Calculated properties

Q: What does HISS give for α-Ti (P63/mmc) (+2% uniaxial strain along [0001], other dimensions held)?
A: The computed band gap Eg is 0.00 eV.
As measured, unstrained Ti (P63/mmc) has a band gap of 0 eV (a metal, no gap).

Q: What does r2SCAN+SOC give for Sn3SeS2 (C2/m)?
A: The V/N is 25.4 Å³ per atom.

Q: What does r2SCAN give for Cr3N2 (R-3m)?
A: The DOS near EF (about ±0.2 eV) is 0.696 states/eV per atom.

Task: estimate the r2SCAN result for Zn2MgO3 (I4/mmm) (at 3 GPa).
Answer: (V − V0)/V0 -1.557 %

Task: estimate the rVV10 result for ZrHf2Se4Te2 (P3m1) (remark: without LO-TO splitting).
Answer: highest phonon wavenumber at q = 0 (without LO–TO splitting) 233 cm^-1

Task: estimate the PBEsol result for Zn2Pd3Mo (P4/mmm).
Answer: elastic stiffness constant C33 238.1 GPa, elastic stiffness constant C44 110.1 GPa, ħω_p (directional average) 5.298 eV, free-carrier plasma energy in the ab plane 5.431 eV, intraband plasma energy for polarisation parallel to the c axis 5.021 eV and (ρλ)_avg over directions 10.92 10⁻¹⁶ Ω m²

Q: What does PBEsol give for zinc-blende AlAs (F-43m) (+3% uniaxial strain along [110], other dimensions held)?
A: The lowest ω_opt(Γ) (< 0 if imaginary) is 336.4 cm^-1, the average ε∞ is 9.744 and the n∞ (orientational average) is 3.122.
As measured, unstrained AlAs (F-43m) has an electronic permittivity of 8.16 and a refractive index of 2.98 (at 870 nm).

Task: estimate the SOGGA11 result for In2Sc2YN5 (I4/mmm).
Answer: E_form -0.89 eV/atom

Task: estimate the PET-OMat-S (machine-learned potential) result for MoB3 (R-3m).
Answer: V/N 9.2 Å³ per atom

Task: estimate the r2SCAN result for cubic RuTe2 (remark: without LO-TO splitting).
Answer: highest phonon wavenumber at q = 0 (without LO–TO splitting) 229 cm^-1
When it is measured, the highest zone-centre phonon is 247 cm⁻¹ (single crystal, 80 K, far-infrared reflectance peak).

Q: What does r2SCAN give for Pt3W (Pm-3m) (remark: without LO-TO splitting)?
A: The highest phonon wavenumber at q = 0 (without LO–TO splitting) is 158 cm^-1.

Q: What does r2SCAN+SOC give for ZnTiMg (P4/nmm)?
A: The E_form is -0.11 eV/atom.

Q: What does HSE06 give for In6AgBa (P4/mmm)?
A: The E_form is -0.30 eV/atom.

Q: What does r2SCAN give for BaLa3Zn2 (P4mm)?
A: The arithmetic mean of the Voigt and Reuss shear moduli is 17.66 GPa, the Young's modulus E in the Hill approximation is 43.68 GPa, the elastic stiffness constant C11 is 53.89 GPa, the elastic stiffness constant C12 is 21.91 GPa, the elastic stiffness constant C13 is 14.07 GPa and the elastic stiffness constant C33 is 43.86 GPa.

Task: estimate the PET-OMat-S (machine-learned potential) result for ScRb2Cl5 (P4/mmm).
Answer: V/N 34.4 Å³ per atom

Task: estimate the r2SCAN+D3(BJ) result for AgNb5 (Cmmm) (+3% uniaxial strain along [100], other dimensions held).
Answer: DOS near EF (about ±0.2 eV) 0.920 states/eV per atom, strain energy 10.81 meV per atom and σ_uniaxial (tensile > 0) 5.947 GPa